First-principles data

Formula & Symmetry & Case & measured & Functional & Remark & Result \\
\hline
α-Ti & - & - & volume 17.64 Å³/atom (diffraction) & PBEsol & - & volume 16.7 Å³/atom \\
InAlTe2 & C2/m & - & - & LDA & doubtful: it includes the strain energy of another functional's geometry & formation energy -0.19 eV/atom \\
baddeleyite-type NOTa & - & ε$_{biax}$ = +2% in the (001) plane, all other strains zero & - & vdW-DF2 & - & energy relative to the unstrained cell 15.53 meV/atom; mean in-plane stress, positive in tension 10.44 GPa \\
MoSe$_3$TeZr & P3m1 & under 1 GPa & - & LDA & - & density of states within about 0.2 eV of the Fermi level 0.599 states/eV per atom \\
BrCl$_4$I$_3$N$_4$ & P-1 & - & - & rVV10 & - & volume 29.6 Å³/atom \\
P$_5$Ta$_3$ & Cmcm & - & - & r2SCAN & - & formation energy -0.36 eV/atom \\
La3YBi4 & Cmmm & - & - & HSE06 & - & lowest optical phonon at the zone centre (negative if imaginary) 48.19 cm⁻¹ \\
In$_2$Pt & Fm-3m & +1.5% strain applied along the [110] axis & - & MACE-MPA-0 (machine-learned potential) & without LO-TO splitting & highest zone-center phonon 132 cm-1 \\
Au$_2$BiGe$_2$Sb & Pm & +0.5% strain applied along the [001] axis & - & HSEsol & doubtful: it relaxed to a cell whose proportions differ from the given one's by over 8% & density of states within about 0.2 eV of the Fermi level 0.382 states/eV per atom; energy relative to the unstrained cell 0.087 meV/atom; uniaxial stress, positive in tension 0.307 GPa \\
H$_2$SeSr$_2$ & I4/mmm & - & - & DD-RSH-CAM & - & calculated band gap 3.83 eV \\
rock-salt IRb & - & - & bulk modulus 11.1 GPa (298 K, adiabatic) & r2SCAN & - & bulk modulus 11 GPa \\
PtGeSi & P-62m & - & - & optB88-vdW & - & formation energy -0.07 eV/atom \\
AlBGa$_4$N$_6$ & R3 & under 8 GPa & - & DD-PBE0+SOC & - & calculated smallest direct gap 4.632 eV \\
Ag$_2$HgS$_4$Si & I-42m & - & - & PBEsol & - & shear modulus (Hill average) 18.02 GPa; Young's modulus (Hill average) 49.68 GPa; elastic constant C11 83.22 GPa; elastic constant C12 60.52 GPa; elastic constant C13 60.61 GPa \\
AuCuTe$_2$ & P3m1 & - & - & HSEsol+SOC & - & calculated band gap 0.00 eV \\
Be$_4$Se$_5$Zn & R3m & - & - & PBEsol & - & hole mass (harmonic mean over directions) 0.440 m_e; shear modulus (Hill average) 45.62 GPa; Young's modulus (Hill average) 113.9 GPa; elastic constant C11 141.2 GPa; elastic constant C12 43.97 GPa \\
Mg$_2$O$_3$Zn & Cc & (001) plane strained biaxially by -2.4% & - & HLE17 & - & calculated smallest direct gap 3.932 eV \\
GeSe$_2$Zn & R3m & - & - & r2SCAN+rVV10 & - & volume 23.7 Å³/atom \\
HfIrRuSi$_2$ & I-4m2 & - & - & PBEsol & - & density of states within about 0.2 eV of the Fermi level 0.382 states/eV per atom; shear modulus (Hill average) 96.87 GPa; Young's modulus (Hill average) 253.6 GPa; elastic constant C11 343.5 GPa; elastic constant C12 168.8 GPa; elastic constant C13 144.7 GPa \\
O$_8$Sc$_4$Si & C2/m & - & - & PBEsol & - & hole mass (harmonic mean over directions) 1.903 m_e; shear modulus (Hill average) 64.04 GPa; Young's modulus (Hill average) 169.3 GPa; Poisson's ratio (Hill average) 0.322; longitudinal speed of sound in a polycrystal 7.985 km/s \\
ordered chalcopyrite P$_2$SnZn & - & (100) plane strained biaxially by +2.4% & - & PBEsol & - & energy relative to the unstrained cell 8.252 meV/atom; mean in-plane stress, positive in tension 2.408 GPa \\
Au3Li & P4/mmm & on the lattice of Au3Zn & - & PBEsol & doubtful & mean Fermi velocity 8.975 10⁵ m/s \\
GaS & R-3m & - & GaS (3-layer polytype, R-3m): band gap 2.55 eV (film, room-temperature photoluminescence) & rev-vdW-DF2 & - & calculated band gap 1.31 eV \\
PbSi$_5$Sn$_2$ & P-42m & - & - & HISS & - & lowest optical phonon at the zone centre (negative if imaginary) 67.18 cm⁻¹ \\
Hf2VS3Se3 & R3 & - & - & TPSS & doubtful: it includes the strain energy of another functional's geometry & formation energy -1.21 eV/atom \\
Be$_2$Br$_6$CsK & Cm & (100) plane strained biaxially by +0.75% & - & MN12-SX & - & calculated band gap 4.71 eV \\
CuIn$_5$Y & P4/mmm & - & - & r2SCAN & - & lattice constant a 4.676 Å; lattice constant c 7.411 Å; density 7.445 g/cm³; mean distance to the nearest neighbour 2.898 Å \\
Ba3Sc2ZrO9 & P-3m1 & +3% biaxial strain in the (11-20) plane & - & r2SCAN & without LO-TO splitting & highest zone-center phonon 676 cm-1 \\
RbCaSb & P4/nmm & - & - & PET-OMat-S+D3(BJ) (machine-learned potential) & - & formation energy -0.80 eV/atom \\
AlGa$_3$N$_3$P & R3m & (0001) plane strained biaxially by +2% & - & r2SCAN & - & calculated smallest direct gap 0.552 eV \\
GaInSTe$_3$Zn & P1 & - & - & r2SCAN & - & calculated band gap 1.32 eV \\
Cu$_2$S$_2$Se$_2$SnZn & Cmm2 & - & - & MACE-MPA-0 (machine-learned potential) & - & formation energy -0.43 eV/atom \\